Cs2 Sn1 Te4 Zn2 in C2/m was studied in PBEsol (remark: doubtful), where its mean electronic relative permittivity equals 8.734 and its long-wavelength refractive index (mean over directions) equals 2.955.

Within PBE0-1/3, N1 O1 V1 in I4₁md is found to have a theoretical smallest direct gap of 2.950 eV.

Ag2 Mg1 Se4 Si1 in I-42m (ε_[001] = +3%, uniaxial) was studied in HSE06 (remark: without LO-TO splitting), where its top optical phonon equals 425 cm⁻¹.

SbTaO4 in Pnc2 was studied in r2SCAN, where its density equals 7.527 g/cm³, its mean distance to the nearest neighbour equals 1.933 Å, its lattice constant a equals 5.392 Å, its lattice constant b equals 5.303 Å, its lattice constant c equals 5.659 Å and its mean distance from the Sb site to its 6 nearest neighbours equals 2.299 Å. In the lab, SbTaO4 (stibiotantalite, Pna21) shows a density of 7.53 g/cm³.

Hf2 Se3 Te3 Ti1 in P3m1 (ε_[11-20] = +1.5%, uniaxial) was studied in rVV10, where its volume equals 27.7 Å³ per atom.

Mo1 Nb3 W4 in Cm (under biaxial strain of +1.5% in the (001) plane) was studied in PET-MAD-S 1.6 (machine-learned potential), where its volume equals 17.0 Å³ per atom.

Co6 Cu3 Nb1 Ta2 in Immm was studied in PBEsol, where its energy of formation equals -0.13 eV per atom.

Mg1 S1 in P4₂/mnm was studied in HSE06 (remark: without LO-TO splitting), where its top optical phonon equals 366 cm⁻¹. Measurements on Mg1 S1 (Fm-3m) find a highest zone-centre phonon of 240 cm⁻¹ (infrared spectroscopy).

Al4 Ta1 Ti3 in C2 was studied in r²SCAN+SOC (remark: doubtful: the average over energy may be far from the value at the Fermi level itself, and can even change the other way), where its density of states within about 0.2 eV of the Fermi level equals 0.697 states/eV per atom.

Ag2 Bi1 Br3 Cl3 Na1 in P1 was studied in r2SCAN, where its longest distance from Ag to its first shell of neighbours equals 3.003 Å.

Within LDA, Ba1 Ca1 Cs2 Se4 Zn1 in Cm (under biaxial strain of +2% in the (010) plane) is found to have a theoretical smallest direct gap of 1.382 eV.

Within DSH, wolframite-type MgWO4 in P2/c is found to have a theoretical band gap of 6.12 eV. As measured, it has a band gap of 4.06 eV (wolframite, direct, optical absorption).